r²SCAN predicts that K2TeO3 (P-3) has an a of 6.292 Å, a lattice constant c of 7.032 Å, a ρ of 3.496 g/cm^3, a mean NN distance of 2.162 Å and an average nearest-neighbor distance around K (CN = 6) of 2.824 Å. In the lab, it shows a = 6.279, c = 7.069 Å (diffraction). MACE-MPA-0 (machine-learned potential) predicts that a neutral Ge antisite on the Sn site (Ge(Sn)) in Ge7Sn (Pmn21) (32-atom cell, Ge-rich) has a formation energy E_f of 0.0 eV. LAK predicts that a neutral Ge vacancy (V(Ge)) (next to 2 Ge and 2 Sn) in Si4Ge3Sn (Pmm2) (32-atom cell, from the pure elements) (remark: doubtful: it includes the strain energy of another functional's geometry) has a formation energy E_f of 1.7 eV. SevenNet-0 (machine-learned potential) gives the (010) surface plane of vanadium iron boride (VFeB2) (Amm2) (6.0 Å film) a surface energy σ of 3.0 J/m^2.